crystal; symmetry; system; method; remark; result; observed
SrY2Si3O10; P-1; -; DFT-r2SCAN; -; "calculated density 4.11 g/cm³; energy relative to competing phases -5 meV per atom; atomization energy per atom 6.72 eV/atom"; -
Ni4Ta2O9; P-3c1; -; r2SCAN+U; without scattering by spins; "lattice thermal conductivity along the a axis at 300 K from the Boltzmann transport equation with r2SCAN+U 8.20 W m⁻¹ K⁻¹; lattice contribution to the thermal conductivity along b at 300 K (Peierls–Boltzmann equation, r2SCAN with a Hubbard U correction) 8.20 W m⁻¹ K⁻¹; phonon thermal conductivity in the c direction at 300 K from the BTE with r2SCAN+U force constants 8.18 W m⁻¹ K⁻¹; lattice thermal conductivity along the most conductive direction at 300 K (BTE, r2SCAN+U) 8.20 W m⁻¹ K⁻¹; average lattice thermal conductivity of the isotopically pure crystal at 300 K (BTE, r2SCAN+U) 8.27 W m⁻¹ K⁻¹"; -
SmCu2Si2; I4/mmm, tetragonal; wavelength: 633, thickness: 10; r2SCAN, for the best-conducting or the mean polarisation; above a zero of ε1 at 1.12 eV that is too damped to count; lowest plasmon resonance energy (max-conductivity or avg. polarization) 16.05 eV; -
tetragonal barium peroxide; -; -; AMSET without the carriers' screening of phonons (r2SCAN's bands fitted to HSE06's, with spin-orbit coupling); -; "polar optical phonon (POP) fraction of intrinsic electron scattering at 900 K 100 %; n-type power factor anisotropy at 900 K (AMSET, best-axis peak over worst-axis value at the same doping) 4.1; maximum n-type power factor along the best axis at 900 K (AMSET) 3.4 μW/(cm K²); n-type electrical conductivity from AMSET at a carrier density of 10¹⁹ cm⁻³ and T = 900 K 6 S/cm; AMSET carrier mobility at an n-type doping level of 10¹⁹ cm⁻³ and T = 900 K 3 cm2/V·s"; -
Mg3HgTe4; P-43m, cubic; -; Boltzmann equation in r2SCAN+rVV10; -; "off-diagonal share of the lattice thermal conductivity at 300 K from r2SCAN Boltzmann transport 3.84 %; κL,max/κL,min at 300 K (r2SCAN, BTE) 1.00; minimum principal component of κph(300 K) from the BTE at the r²SCAN level 2.26 W m⁻¹ K⁻¹; mean relative phonon linewidth at 300 K (BTE, r2SCAN) 1.91 %; Tr(κL)/3 at 300 K from DFT (r2SCAN) and the Boltzmann transport equation 2.26 W m⁻¹ K⁻¹"; -
Mg3HgO4; Pmn21, orthorhombic; -; DFT-HSE06; -; calculated E_gap 2.57 eV; -
Zn2BeO3; Cmc21; (310) surface; DFT-r2SCAN; -; specific surface energy 1.22 J/m^2; -
Sr6ScGa(BO3)6; R-3, rhombohedral; -; DD-RSH-CAM with spin-orbit coupling; -; calculated DD-RSH-CAM Eg(min. direct) − Eg(fundamental) 0.09 eV; -
LiCu5I6; P3m1, trigonal; -; r2SCAN+rVV10; -; net magnetic moment μ 0.00 μ_B/atom; -
aluminium niobate; P2/c, monoclinic; temperature: 300, grain: 20; Boltzmann equation in the hybrid HSE06; -; "HSE06-BTE ⟨κl⟩ at 300 K 10.23 W m⁻¹ K⁻¹; κL along the lowest-κ direction at 300 K (HSE06, BTE) 6.82 W m⁻¹ K⁻¹; max/min LTC anisotropy at 300 K (DFT-HSE06 + BTE) 1.91; average phonon linewidth as a percentage of frequency at 300 K from a BTE calculation at the HSE06 level 1.59 %; relative coherence contribution to the lattice thermal conductivity at 300 K (BTE, HSE06) 5.39 %; average lattice thermal conductivity at 300 K for a grain size of 20 nm (HSE06) 4.93 W m⁻¹ K⁻¹"; AlNbO4 (C2/m): thermal conductivity = 2 W/(m K) (polycrystal, 90.6% dense, 298 K, laser flash with DSC heat capacity)
Sc4GeTe4; C2/m, monoclinic; -; r2SCAN+U; -; "calculated density 5.21 g/cm³; energy relative to competing phases 4 meV per atom; N(EF) 0.07 per eV per atom"; -
CuIn5S8; F-43m; -; ensemble Monte Carlo (on r2SCAN's valleys corrected by HSE06); -; "transient electron drift velocity averaged over the initial 50 nm at 100 kV/cm 2.82 10⁷ cm/s; electron drift velocity vd at E = 100 kV/cm 1.28 10⁷ cm/s"; -
CaNi3Al2; P6/mmm, hexagonal; -; DFT-r2SCAN; -; "modulus of rigidity 72 GPa; elastic modulus 178 GPa"; -
CoAl2O4; Fd-3m; -; DFT-r2SCAN; -; ΔHf -2.72 eV/atom; formation enthalpy = -1948.9 kJ/mol (298 K)
Ga2AlTe3; C2/m, monoclinic; -; DFT-HSE06; -; calculated E_gap 2.11 eV; -
NaSr4Ge3; I4/mcm, tetragonal; -; r2SCAN, from the Fermi surface; -; directionally averaged Drude plasma energy 1.63 eV; -
Mn4O7; P-1, triclinic; -; DFT-r2SCAN; -; "modulus of rigidity 84 GPa; elastic modulus 212 GPa"; -
La2PtGe; P21/m, monoclinic; -; DFT-r2SCAN; -; net magnetic moment μ 0.00 μ_B/atom; -
Sc2GeO5; C2/c; (100) surface; r2SCAN+rVV10; -; ionisation energy 6.78 eV; -
Y2CuGaGe2; Imm2; -; DFT-r2SCAN; -; net magnetic moment μ 0.00 μ_B/atom; -
Tl2Ba3O6; I4/mmm, tetragonal; -; DFT-r2SCAN; -; ΔHf -1.94 eV/atom; -
Cs2Te3; Cmc21; -; HSEsol; -; ΔHf -0.86 eV/atom; -
Ga2BiP; I-42d, tetragonal; -; r2SCANh; -; net magnetic moment μ 0.00 μ_B/atom; -
La3Sc5O12; Ia-3d, cubic; (211)-oriented surface; DFT-r2SCAN; -; specific surface energy 1.46 J/m^2; -